DFT results

Formula & Symmetry & System & Method & ΔE$_{f}$ [eV/atom] & measured \\
\hline
InSnGeAs & Pmn21 & - & r²SCAN+rVV10 & -0.1 & - \\
AgNb$_{6}$S$_{8}$ (silver niobium sulfide) & P$\bar{6}$ & - & GGA-PBEsol & -1.1 & - \\
Cu$_{2}$Hg$_{3}$SiS$_{6}$ & P2$_{1}$2$_{1}$2$_{1}$ & - & r²SCAN & -0.3 & - \\
LiTaFe$_{2}$Si$_{2}$ (lithium tantalum iron silicide) & P$\bar{3}$m1 & - & r²SCAN & -0.2 & - \\
LiTi4O5 & I4/m & - & r²SCAN & -2.7 & - \\
Zn$_{2}$BiSb$_{3}$ (zinc bismuth antimonide) & P4$_{1}$ & - & r²SCAN+rVV10 & 0.0 & - \\
Al$_{2}$CN & P$\bar{4}$m2 & - & r²SCAN & -0.5 & - \\
Ni$_{3}$TeO$_{6}$ (nickel orthotellurate) & Ia$\bar{3}$ & - & r²SCAN & -1.1 & Ni3TeO6 (R3): formation enthalpy -1265 kJ/mol (powder, 298 K, transpiration vapour pressure) \\
Fe2PtO5 & C2/c & - & r²SCAN+U & -1.3 & - \\
Fe$_{11}$Co$_{12}$B$_{6}$ (iron cobalt boride) & Fm$\bar{3}$m & - & r²SCAN & -0.1 & - \\
PaCoGe (protactinium cobalt germanide) & F$\bar{4}$3m & - & r²SCAN & -0.5 & - \\
Sr$_{4}$V$_{3}$C$_{3}$Cl$_{4}$F$_{4}$ & Cmcm & - & r²SCAN & -2.5 & - \\
TaPd4 & I4/m & - & GGA-PBEsol & -0.4 & - \\
MgAuSb (magnesium gold antimonide) & P6$_{3}$mc & - & r²SCAN & -0.4 & - \\
Y$_{3}$Cu$_{3}$O$_{8}$ (yttrium copper oxide) & Cmc2$_{1}$ & - & r²SCAN+U & -2.4 & - \\
YScSe$_{3}$ (yttrium scandium selenide) & Pnma & - & r²SCAN & -2.1 & - \\
BaMgMo3O8 & P63mc & - & r²SCAN+U & -2.2 & - \\
Ti2NbMo3Ga2 & C2 & - & r²SCAN & -0.3 & - \\
Be$_{5}$Te$_{4}$S & Cc & - & r²SCAN+rVV10 & -0.6 & - \\
Ba$_{2}$MnTe$_{6}$ (barium manganese telluride) & Amm2 & - & r²SCAN+rVV10 & -1.0 & - \\
Li$_{19}$Cu$_{2}$Zn$_{3}$Si$_{8}$ (lithium copper zinc silicide) & P$\bar{4}$ & - & GGA-PBEsol & -0.3 & - \\
Si$_{27}$As$_{4}$ & I$\bar{4}$3m & - & r²SCANh & 0.0 & - \\
AgIr$_{2}$S$_{4}$ (silver iridium sulfide) & C2/m & - & HSE & -0.5 & - \\
Ca$_{2}$ReO$_{4}$(AsO$_{4}$) & I$\bar{4}$ & - & r²SCAN & -2.4 & - \\
Mg2NiGa & P63/mmc & no spin & r²SCAN & -0.3 & - \\
FeNiB$_{2}$ (iron nickel boride) & Amm2 & - & r²SCAN & -0.3 & - \\
PdAs$_{2}$ (palladium diarsenide) & C2/c & - & r²SCAN & -0.3 & - \\
alpha-KrF2 & I4/mmm & - & r²SCAN+rVV10 & -0.1 & KrF2 (solid): formation enthalpy 18.8 kJ/mol (298 K) \\
VZn$_{2}$ intermetallic & P6$_{3}$/mmc & - & r²SCAN & -0.1 & - \\
Tl$_{2}$Pb$_{2}$ZrTe$_{5}$ (thallium lead zirconium telluride) & P4$_{1}$ & - & r²SCAN+rVV10 & -0.6 & - \\
ZnGa$_{2}$HfN$_{4}$ (zinc gallium hafnium nitride) & I$\bar{4}$2m & - & HSE & -0.7 & - \\
Y$_{2}$Re$_{3}$In intermetallic & R$\bar{3}$m & - & revTPSS & -0.1 & - \\